First-principles data

Compound; Space group; System; Method; V/N [Å3/atom]; experiment
K2HgO2; I4/mmm; -2% (110) biaxial strain; GGA-PBEsol; 20; unstrained K2HgO2 (I4/mmm): volume 21.47 Å³/atom (diffraction)
PtSn4; Ccce; -; LDA; 23; volume 23.39 Å³/atom (diffraction)
scandium aluminate; R3c; pressurized to 6 GPa; AM05; 10; ScAlO3 (Pnma) at ambient pressure: volume 9.30 Å³/atom (293 K, diffraction)
Ca2SbTaO6; I4/m; -; GGA-PBE; 14; -
ScPb2TaO6; Pmm2; -1% uniaxial strain along [100]; GGA-PBE; 14; -
Mo2Nb2CN3; P3m1; -; MACE-MPA-0 (machine-learned potential); 11; -
rock-salt YSe; Fm-3m; -2.4% biaxial strain in the (001) plane; GGA-PBEsol; 22; unstrained YSe (Fm-3m): volume 23.19 Å³/atom (diffraction)
ZnSiN2; P-6m2; -; PBE+D3(BJ); 12; -
B1 indium(III) nitride; -; -; GGA-PBEsol; 12; InN (P63mc): volume 15.39 Å³/atom (diffraction)
B1 lithium bromide; -; -; GGA-PBEsol; 20; volume 20.81 Å³/atom (diffraction)
Cd4As2Se; P-6m2; -; r²SCAN; 30; -
CdMnS2; C2/m; -; PET-OMat-S (machine-learned potential); 19; -